We ran HSE06 on an Al_Ge center (site 3 of 4) in Ge2SiN4 in Pm (site fraction 1/12) and found that its computed widest gap near the Fermi level is 3.439 eV, its computed gap between filled and empty levels is 0.000 eV, its net spin moment of the cell is 1 μB and its largest spin moment on one atom is 0.335 μB.

We ran r2SCAN on In4Se3S in Pm-3m and found that its density of states within about 0.4 eV of the Fermi level is 0.434 states/eV per atom.

When the (100) surface of NbWSi4 in C2/m (12.1 Å film) is calculated with rev-vdW-DF2, the density of states within about 0.2 eV of the Fermi level is 0.503 states/eV per atom.

When the GeSiCSn (11-20) surface in R3m (film thickness 3.8 Å) is calculated with PBEsol, the electron affinity is 4.09 eV.

We ran PET-OMat-S (machine-learned potential) on PtInGa intermetallic in F-43m and found that its energy of formation is -0.48 eV per atom.

We ran r2SCAN+rVV10 on the (001) face of titanium niobium nitride Ti2NbN3 in I4/mmm (film thickness 6.4 Å) and found that its density of states within about 0.2 eV of the Fermi level is 0.331 states/eV per atom.

We ran LDA on the (100) face of argutite (germanium oxide) (film thickness 8.8 Å) and found that its surface energy is 1.41 J/m².

When a neutral Cu_i center in GeSi7 in P-43m (32-site supercell) is calculated with PBEsol, the largest shift of a host atom is 0.061 Å.

We ran PBEsol on ZrTa6 intermetallic in R-3 and found that its lattice constant a is 12.39 Å, its lattice constant c is 2.870 Å, its density is 15.36 g/cm³, its mean distance to the nearest neighbour is 2.817 Å and its mean distance from Zr to its 8 nearest neighbours is 2.908 Å.

When the Sn2CGe (11-20) surface in P3m1 (film thickness 5.9 Å) is calculated with PBE, the work function is 4.10 eV.

When undoped SiO2 (amorphous, fused silica) is measured, the band gap is 9.0 eV (298 K). We ran LAK on a neutral V_O center (site 5 of 5) in coesite (silicon(IV) oxide) in C2/c (24-site supercell) and found that its computed widest gap near the Fermi level is 6.366 eV and its computed gap between filled and empty levels is 6.366 eV.

We ran PBEsol on the (010) face of zirconium titanium silicide ZrTiSi4 in Amm2 (film thickness 5.4 Å) and found that its work function is 4.44 eV.

We ran PBEsol+D3 on a Zn_Al center in wurtzite aluminium nitride in P63mc (5.56% Zn doping) (remark: doubtful: a missing or small moment may come from starting with too little spin, or none) and found that its net spin moment of the cell is 0.000 μB and its largest spin moment on one atom is 0.000 μB.

When the cadmium zinc oxide Cd3ZnO4 in C2/m is calculated with PBE, the energy of formation is -1.04 eV per atom.

When the cubic cadmium(II) telluride (110) surface (film thickness 4.7 Å) is calculated with LDA (remark: doubtful: it includes the strain energy of another functional's geometry), the surface energy is 0.30 J/m².

In experiments on InTe (I4/mcm), the formation enthalpy is -71.2 kJ/mol (298.15 K, direct synthesis in a calorimetric bomb). When indium(II) telluride in Fm-3m is calculated with PW91 (remark: doubtful: it includes the strain energy of another functional's geometry), the energy of formation is -0.32 eV per atom.

When GaBP2 in P3m1 is calculated with MACE-MPA-0 (machine-learned potential), the energy of formation is -0.12 eV per atom.

We ran SevenNet-0 (machine-learned potential) on NaAgRe2O8 in I-4 and found that its volume is 14.9 Å³ per atom.

When the aluminum indium oxide AlInO3 in R3c is calculated with HSE06, the computed widest gap near the Fermi level is 4.084 eV and the computed gap between filled and empty levels is 4.084 eV.

We ran MACE-MPA-0+D3(BJ) (machine-learned potential) on the tin hafnium oxide SnHf3O8 in P3m1 and found that its volume is 30.2 Å³ per atom.

When the (001) surface of Ag2Ni3Sn2 in C2/m (5.1 Å film) is calculated with PBE, the work function is 4.36 eV.

When the (110) face of niobium tungsten chromium phosphide NbW2CrP2 in P4mm (film thickness 9.0 Å) is calculated with r2SCAN (remark: doubtful), the density of states within about 0.2 eV of the Fermi level is 0.591 states/eV per atom.

When the (11-20) face of potassium sodium germanide KNaGe7 in P3m1 (film thickness 9.4 Å) is calculated with PBE, the ionization potential is 2.94 eV.

When a neutral Al_Cu center (site 2 of 2) in copper indium aluminum selenide Cu2InAlSe4 in I-4 (32-atom simulation cell, with respect to the elemental phases) is calculated with PET-MAD-S 1.6 (machine-learned potential), the defect formation energy is 0.65 eV.

We ran PBEsol on FeB-type titanium monosilicide in Pnma and found that its volume is 14.5 Å³ per atom.

We ran r2SCAN on a neutral Nb_Ta center (site 1 of 2) in tantalum niobium carbide Ta3NbC4 in Cmmm (32-site supercell) and found that its mean outward shift of the defect site's first shell of neighbours is 0.017 Å and its largest shift of a host atom is 0.017 Å.

When a 2D sheet of SnGeSeTe in Pm (thickness 1 layer) is calculated with LDA (remark: doubtful), the electron affinity is 4.39 eV.

We ran rigid-ion Morse (force field) on the SnSiO4 (100) surface in P-421m (film thickness 8.9 Å) and found that its surface energy is 1.50 J/m².

When a 2D sheet of niobium molybdenum sulfide NbMoS4 in C2/m (thickness 1 layer) is calculated with vdW-DF-C09, the density of states within about 0.2 eV of the Fermi level is 0.508 states/eV per atom.

When a neutral P_i center in Ga4NP3 in P-4m2 (32-site supercell) is calculated with PBEsol, the net spin moment of the cell is 0.995 μB and the largest spin moment on one atom is 0.417 μB.

We ran PBEsol+D3 on the 4H-carborundum (10-10) surface (hydrogen-terminated film, 5.3 Å thick) and found that its surface energy relative to the bulk and H2 molecules is 0.073 J/m².

We ran r2SCAN on the titanium chromium vanadium oxide TiCrV2O8 in C2/m (remark: doubtful) and found that its density of states within about 0.4 eV of the Fermi level is 0.282 states/eV per atom and its spin polarisation near the Fermi level is 80.84 %.